First-principles data

- WMoSe₂Te₂ in P6̄m2, (0001) biaxial strain, ε = -0.5%: HSE06@PBE calculated minimum vertical band gap 1.041 eV
- Sn₃S₄Se₂ in Cm, (001) biaxial strain, ε = -0.75%: r2SCAN+D3(BJ) volume per atom 24 Å³ per atom
- SnZnO₂ in P4mm: RPBE calculated minimum vertical band gap 1.133 eV
- HfV₂TiSi₄ in R3m: vdW-DF-cx volume per atom 15 Å³ per atom
- WReTe4 in P-6m2: rev-vdW-DF2 electronic DOS in a window of about ±0.2 eV centered on the Fermi energy 0.590 states/eV per atom, spin polarisation in the vicinity of the Fermi level 11.91 %, maximum site-projected spin moment 0.308 μB
- Ge₇Se₆Te in C2/m: LDA (remark: doubtful: it includes the strain energy of another functional's geometry) formation energy -0.2 eV atom⁻¹
- TiMo₂ReS₈ in P3m1: rev-vdW-DF2 (remark: doubtful: it includes the strain energy of another functional's geometry) formation energy -0.9 eV atom⁻¹
- YScGaN3 in P3m1: r2SCAN calculated VBM–CBM gap 1.2 eV
- Ge7Sn in P3m1, +3% biaxial strain in the (0001) plane, other dimensions held: HSE03 (remark: doubtful: the step to a band edge, which was taken from another method's bands, may not hold here) calculated VBM–CBM gap 0.0 eV [experiment: Ge7Sn (alloy, Fd-3m): band gap 0.44 eV (film, 295 K, micro-photoluminescence peak of the direct band-edge emission)]
- PbCdTe₂ in P4̄m2: PBE (remark: without LO-TO splitting) highest Γ-point phonon frequency 121 cm⁻¹
- germanium monosulfide (GeS) in R3m: LDA (remark: without LO-TO splitting) highest Γ-point phonon frequency 155 cm⁻¹
- Li₂Ni₃VO₈ in P2/c: PBE+U formation energy -1.6 eV atom⁻¹
- La₂CoNiBi in Pbam: PBE maximum site-projected spin moment 0.930 μB
- tricalcium tungstate (Ca₃WO₆) in R3̄, (0001) biaxial strain, ε = +2%: r2SCAN volume per atom 14 Å³ per atom [experiment: unstrained Ca3WO6 (P21/c): volume 12.91 Å³/atom (diffraction)]
- RbYF₄ in R3̄m: PET-MAD-S 1.6+D3(BJ) (machine-learned potential) (remark: without LO-TO splitting) highest Γ-point phonon frequency 462 cm⁻¹
- YCoNi₄ in Cmmm: MACE-MPA-0 (machine-learned potential) volume per atom 14 Å³ per atom